DFT results

Within r²SCAN, Cu3TaS2Te2 [Cmm2] is found to have a lattice constant a of 7.975 Å, a lattice constant b of 8.298 Å, a lattice constant c of 5.691 Å, a density of 6.092 g/cm³, a mean distance to the nearest neighbour of 2.395 Å and a shortest distance from S to its first shell of neighbours of 2.305 Å.
Within PBEsol+D3(BJ), NaLi2Se8S [Imm2] is found to have a density of states within about 0.4 eV of the Fermi level of 0.297 states/eV per atom.
Experimentally, AuCu (P4/mmm) has a volume of 14.39 Å³/atom (diffraction). AuCu [Pmmn] was studied in HSE06 (remark: doubtful: it relaxed to a cell whose proportions differ from the given one's by over 8%), where its volume equals 15.0 Å³/atom.
Within BEEF-vdW, TaPt [P4/mmm] is found to have an energy of formation of -0.59 eV/atom.